Within HSE03, NSc₂Zr (Immm, #71) is found to have a calculated band gap of 0.00 eV. Within PBEsol, Cl₆KNaZr (I4̄, #82) (remark: doubtful) is found to have a hole mass (harmonic mean over directions) of 2.108 m_e. Within PBEsol, In3GaAl2P6 (Pmm2) is found to have a hole mass (harmonic mean over directions) of 0.221 m_e, a shear modulus (Hill average) of 38.87 GPa, a Young's modulus (Hill average) of 99.62 GPa, a Poisson's ratio (Hill average) of 0.281 and a Vickers hardness (empirical estimate) of 5.870 GPa. Within RPA@r²SCAN, In₂N₄ScY (Cmmm, #65) is found to have a formation energy of -0.91 eV per atom. Within HSE06+D3, AsClSe (P3m1, #156) (at 4 GPa) is found to have a volume of 21.6 Å³ per atom. AsCuNa₂ (Cmcm, #63) (-2% uniaxial strain along [001]) was studied in HSE06, where its lowest optical phonon at the zone centre (negative if imaginary) equals 90.48 cm⁻¹. Within PBEsol, GeKMg₃P₄Rb (P2, #3) (+2.4% uniaxial strain along [001], other dimensions held) is found to have a lowest optical phonon at the zone centre (negative if imaginary) of 46.39 cm⁻¹. BiCa₂O₆Sc (R3̄, #148) was studied in MACE-MPA-0+D3(BJ) (machine-learned potential), where its elastic constant C44 equals 69.06 GPa, its Poisson's ratio (Hill average) equals 0.293, its longitudinal speed of sound in a polycrystal equals 6.440 km/s, its transverse speed of sound in a polycrystal equals 3.485 km/s and its elastic Debye temperature equals 487.2 K. Within LDA, W (Pm-3n) (-2.4% biaxial strain in the (110) plane) is found to have a volume of 15.2 Å³ per atom. As measured, unstrained W (Pm-3n) has a volume of 16.42 Å³/atom (diffraction). Within r²SCAN, ordered NaGaS₀.₅Se₁.₅ (C2, #5) is found to have a hole mass (harmonic mean over directions) of 0.572 m_e. ordered In₀.₇₅Ga₀.₂₅As₀.₂₅P₀.₇₅ (R3m, #160) was studied in LDA, where its formation energy equals -0.23 eV per atom. Within PBEsol, AgInSc₂ (P4/mmm, #123) (at 1 GPa) (remark: doubtful; without LO-TO splitting) is found to have a highest zone-center phonon of 222 cm⁻¹. Within OFR2, Ti2Cr2C3 (C2/m) is found to have a calculated band gap of 0.00 eV. ordered CaHf₀.₅Zr₁.₅Ir₂ (C222, #21) was studied in r²SCAN, where its density equals 9.691 g/cm³, its mean distance to the nearest neighbour equals 2.784 Å, its lattice constant a equals 6.356 Å, its lattice constant b equals 11.04 Å, its lattice constant c equals 6.357 Å and its mean distance from Hf to its 4 nearest neighbours equals 2.680 Å. Within r²SCAN, AlC₂Nb₄Ti (P6̄m2, #187) is found to have a calculated band gap of 0.00 eV. Within r²SCAN, ordered CaGeTe₀.₅Se₁.₅ (Pm, #6) is found to have a hole mass (harmonic mean over directions) of 0.534 m_e, a highest zone-centre vibration of the computed cell of 224.4 cm⁻¹ and an energy of mixing from CaGeTe2 and CaGeSe2 in the R-3m structure of 12.60 meV/atom. MoS₆TaTi (P3m1, #156) was studied in LDA, where its density of states within about 0.2 eV of the Fermi level equals 0.413 states/eV per atom. Within rSCAN, Al₆AuSi₂ (P6̄2m, #189) (remark: doubtful) is found to have a density of states within about 0.2 eV of the Fermi level of 0.323 states/eV per atom. Within PBEsol, NbV₅ (P3̄m1, #164) is found to have a bulk modulus of 191 GPa. Within r²SCAN+D3(BJ)-ATM, NaLiSrBr4 (Cm) is found to have a mean electronic relative permittivity of 2.779 and a long-wavelength refractive index (mean over directions) of 1.667. ordered In₀.₂Ga₀.₈N (Imm2, #44) was studied in HSE06, where its calculated band gap equals 2.17 eV. Measurements on In0.2Ga0.8N (alloy, P63mc) find a band gap of 2.58 eV (film, 51 nm, band-edge photoluminescence peak). Within PBEsol, FNa₂RbTe (P4/mmm, #123) (remark: without LO-TO splitting) is found to have a highest zone-center phonon of 290 cm⁻¹. Within LDA, NbPd (Pmma) is found to have a volume of 15.4 Å³ per atom. Within r²SCAN+SOC, Ag3SbS2Te2 (C2) (remark: doubtful: it includes the strain energy of another functional's geometry) is found to have a formation energy of -0.11 eV per atom.